DFT results

According to r2SCAN+SOC, ScPtPdIn [#216] (under biaxial strain of -2.4% in the (111) plane) has a volume of 17.0 Å³/atom.
According to Stillinger-Weber (force field), cubic ZnS (under biaxial strain of +1% in the (111) plane) has a volume of 19.9 Å³/atom. In the lab, unstrained ZnS (F-43m) shows a volume of 19.09 Å³/atom (diffraction).
At the MGGAC level, NbGe$_2$ [#70] shows a density of states within about 0.2 eV of the Fermi level of 0.328 states/eV per atom.
At the r2SCAN+D3(BJ) level, NaHClBr [#8] (under biaxial strain of +0.75% in the (100) plane) shows a lowest optical phonon at the zone centre (negative if imaginary) of 75.12 cm⁻¹, a mean electronic relative permittivity of 2.508 and a long-wavelength refractive index (mean over directions) of 1.584.
According to GGA-PBEsol, Ca4As2BrI [R-3m] has a hole mass (harmonic mean over directions) of 0.546 m_e, a shear modulus (Hill average) of 21.08 GPa, a Young's modulus (Hill average) of 52.51 GPa, an elastic constant C11 of 70.50 GPa and an elastic constant C12 of 21.35 GPa.
According to GGA-PBEsol, CuAu-ordered CuGaS$_2$ has a hole mass (harmonic mean over directions) of 0.300 m_e, a shear modulus (Hill average) of 37.08 GPa, a Young's modulus (Hill average) of 97.51 GPa, an elastic constant C11 of 147.6 GPa, an elastic constant C12 of 43.86 GPa and an elastic constant C13 of 72.15 GPa. As measured, CuGaS2 (chalcopyrite, I-42d) has a hole mass of 0.69 m_e.
At the GGA-PBEsol level, B4PAsSb2 [Pmm2] (at 6 GPa) (remark: without LO-TO splitting) shows a top optical phonon of 728 cm-1.
At the PET-MAD-S 1.6 (machine-learned potential) level, SrScPt2Ga2 [P-3m1] (remark: without LO-TO splitting) shows a top optical phonon of 224 cm-1.
At the HSE level, 2H-BaNiO3 (-3% strain along [0001], no Poisson relaxation) shows a calculated smallest direct gap of 3.305 eV, an energy relative to the unstrained cell of 11.15 meV/atom and a uniaxial stress, positive in tension of -9.271 GPa.
At the rVV10 level, Nb$_4$C$_3$ [#12] (remark: doubtful: it includes the strain energy of another functional's geometry) shows an energy of formation of -0.51 eV/atom.
According to PBE0-1/3, NaClF$_6$ [#148] has a calculated smallest direct gap of 5.724 eV.
According to GGA-PBEsol, YIrRh$_2$C [#123] has a bulk modulus of 231 GPa.
According to r²SCAN, TiTaCuC [R3m] (on the lattice of TiTaAuC) has a mean distance to the nearest neighbour of 2.323 Å and a mean distance from the Cu site to its 13 nearest neighbours of 3.019 Å.
According to PET-OMAD-S (machine-learned potential), Ta$_3$V$_3$Se$_4$ [#38] (remark: doubtful: it includes the strain energy of another functional's geometry) has an energy of mixing from Ta3Se2 and V3Se2 in the I4/mmm structure of 32.07 meV/atom.
At the optPBE-vdW level, Cd$_3$HgZn$_2$Te$_3$Se$_3$ [#8] shows an energy of formation of -0.45 eV/atom.
According to MACE-MPA-0 (machine-learned potential), TaNbTi2C2 [P3m1] (remark: without LO-TO splitting) has a top optical phonon of 549 cm-1.
At the r²SCAN level, ordered AlAs$_{0.4}$P$_{0.6}$ [#160] (under biaxial strain of +0.75% in the (0001) plane) shows a calculated smallest direct gap of 2.624 eV.
According to GGA-PBEsol, CsRb$_2$BiF$_6$ [#146] (under biaxial strain of +0.5% in the (0001) plane) has a calculated band gap of 4.86 eV.
At the r2SCAN+D3(BJ) level, ScSb$_3$Se$_2$Te$_4$ [#160] shows a hole mass (harmonic mean over directions) of 0.162 m_e.
According to HSE, Ag$_2$ZnSn [#65] (remark: doubtful: it relaxed to a cell whose proportions differ from the given one's by over 8%) has a calculated band gap of 0.00 eV.
At the MACE-MPA-0 (machine-learned potential) level, La$_2$CCl [#166] shows a volume of 23.7 Å³/atom. When it is measured, the volume is 23.54 Å³/atom (diffraction).
At the HSE level, Ru2AlSi [Fm-3m] shows a calculated band gap of 0.00 eV.
According to PET-OMAD-S (machine-learned potential), K$_5$AuO$_2$Te [#123] has a lowest optical phonon at the zone centre (negative if imaginary) of 59.55 cm⁻¹, a mean lattice thermal conductivity at 300 K of 1.319 W/(m K), a lattice thermal conductivity across the c axis at 300 K of 1.318 W/(m K), a lattice thermal conductivity along the c axis at 300 K of 1.321 W/(m K) and a mean lattice thermal conductivity at 300 K with a single isotope of each element of 1.324 W/(m K).
At the vdW-DF-cx level, Co4Ti3Ni [Im-3m] shows a net moment of 0.10 μB/atom.